Computed values

RhCs3Br6 in C2/m
functional: r2SCAN+rVV10 shifted to the HSE06 gap
n(589 nm) at 9° from the a axis: 1.91
real part of the refractive index for E ∥ b at 589 nm: 1.91
refractive index at 589 nm nearly normal to the ab plane: 1.93

Mg30MnNbO32 in P4/mmm
functional: r2SCAN+U shifted to the HSE06 gap
RI at 589 nm (polarization ⊥ c): 1.77
n (E ∥ c, λ = 589 nm): 1.76

Ca4SiBr4 in C2/m
functional: r2SCAN+rVV10 shifted to the HSE06 gap
n(589 nm) at 26° from the a axis: 2.70
principal index of refraction at λ = 589 nm with vibration direction 55° from c: 2.82
real part of the refractive index for E ∥ b at 589 nm: 2.89

MnMgP2O7 in P-1
functional: r2SCAN+U shifted to the HSE06 gap
principal index of refraction at λ = 589 nm with vibration direction 36° from c: 1.66
589 nm refractive index along an indicatrix axis inclined at 38° to b: 1.67
n(589 nm) at 32° from the a axis: 1.68

TlNa2SbCl6 in R3
functional: r2SCAN+rVV10 shifted to the HSE06 gap
RI at 589 nm (polarization ⊥ c): 2.01
n (E ∥ c, λ = 589 nm): 1.99

CaThN2 in I41/amd
functional: r2SCAN shifted to the HSE06 gap + spin-orbit coupling
RI at 589 nm (polarization ⊥ c): 2.81
n (E ∥ c, λ = 589 nm): 2.78

Y5O10Te2Br3 in C2/m
functional: r2SCAN shifted to the HSE06 gap
principal index of refraction at λ = 589 nm with vibration direction 18° from c: 2.01
real part of the refractive index for E ∥ b at 589 nm: 2.07
n(589 nm) at 17° from the a axis: 2.11

AuRbSiH6 in P1
functional: r2SCAN shifted to the HSE06 gap
n(589 nm) at 33° from the a axis: 1.81
589 nm refractive index along an indicatrix axis inclined at 12° to b: 1.83
principal index of refraction at λ = 589 nm with vibration direction 54° from c: 1.88

Ga9KCs2 in I-4m2
functional: r2SCAN shifted to the HSE06 gap
RI at 589 nm (polarization ⊥ c): 4.52
n (E ∥ c, λ = 589 nm): 5.87

CuAl2Se4O12 in P21/c
functional: r2SCAN+rVV10 shifted to the HSE06 gap
real part of the refractive index for E ∥ b at 589 nm: 1.80
n (E ∥ c, λ = 589 nm): 1.82
refractive index n at 589 nm for polarisation normal to (100): 1.83

VTi2Ba3O8 in P-3m1
functional: r2SCAN+U shifted to the HSE06 gap
RI at 589 nm (polarization ⊥ c): 2.11
n (E ∥ c, λ = 589 nm): 2.17

VSn2TlF8 in P-1
functional: r2SCAN+U shifted to the HSE06 gap
principal index of refraction at λ = 589 nm with vibration direction 44° from c: 1.78
n(589 nm) at 35° from the a axis: 1.81
principal index of refraction at λ = 589 nm with vibration direction 46° from c: 1.92

TbPmCs2O4 in P2/m
functional: r2SCAN shifted to the HSE06 gap
refractive index along c* at a wavelength of 589 nm: 1.91
real part of the refractive index for E ∥ b at 589 nm: 1.97
n (E ∥ a, λ = 589 nm): 1.98

MoMg3N4 in C2/m
functional: r2SCAN shifted to the HSE06 gap
real part of the refractive index for E ∥ b at 589 nm: 2.50
n(589 nm) at 36° from the a axis: 2.50
principal index of refraction at λ = 589 nm with vibration direction 36° from c: 2.57

RbLiNpCl5 in C2/c
functional: r2SCAN+rVV10 shifted to the HSE06 gap
principal index of refraction at λ = 589 nm with vibration direction 23° from c: 1.64
n(589 nm) at 43° from the a axis: 1.65
real part of the refractive index for E ∥ b at 589 nm: 1.67

TaBa3NaS6 in R-3c
functional: r2SCAN+rVV10 shifted to the HSE06 gap
RI at 589 nm (polarization ⊥ c): 2.94
n (E ∥ c, λ = 589 nm): 2.80

Cs2Na3H5 in C2/m
functional: r2SCAN shifted to the HSE06 gap
refractive index at 589 nm nearly normal to the ab plane: 1.72
real part of the refractive index for E ∥ b at 589 nm: 1.72
n(589 nm) at 9° from the a axis: 1.74

Ni3Li3IO8 in R-3m
functional: r2SCAN+U shifted to the HSE06 gap
RI at 589 nm (polarization ⊥ c): 1.96
n (E ∥ c, λ = 589 nm): 1.86

TeO2 in Fdd2
functional: r2SCAN shifted to the HSE06 gap
n (E ∥ a, λ = 589 nm): 2.18
real part of the refractive index for E ∥ b at 589 nm: 2.29
n (E ∥ c, λ = 589 nm): 1.94
experiment: TeO2 (P41212): refractive index = 2.348 (for light of 1,060 nm polarised along c); TeO2 (paratellurite, P41212): refractive index = 2.274 (single crystal, at 589.3 nm, in the basal plane)

CrSrTlCl6 in P-31c
functional: r2SCAN+U+rVV10 shifted to the HSE06 gap
RI at 589 nm (polarization ⊥ c): 1.91
n (E ∥ c, λ = 589 nm): 1.89

BaZn2Se2O6Cl2 in R-3m
functional: r2SCAN shifted to the HSE06 gap
RI at 589 nm (polarization ⊥ c): 1.89
n (E ∥ c, λ = 589 nm): 1.84

CH4O2N2 in P212121
functional: r2SCAN+rVV10 shifted to the HSE06 gap
n (E ∥ a, λ = 589 nm): 1.65
real part of the refractive index for E ∥ b at 589 nm: 1.58
n (E ∥ c, λ = 589 nm): 1.64

Fe2Rb3S4 in Pnma
functional: r2SCAN+rVV10 shifted to the HSE06 gap
n (E ∥ a, λ = 589 nm): 2.12
real part of the refractive index for E ∥ b at 589 nm: 2.62
n (E ∥ c, λ = 589 nm): 2.11

PdRbCsCl4 in Pmmm
functional: r2SCAN+rVV10 shifted to the HSE06 gap
n (E ∥ a, λ = 589 nm): 1.60
real part of the refractive index for E ∥ b at 589 nm: 1.79
n (E ∥ c, λ = 589 nm): 1.78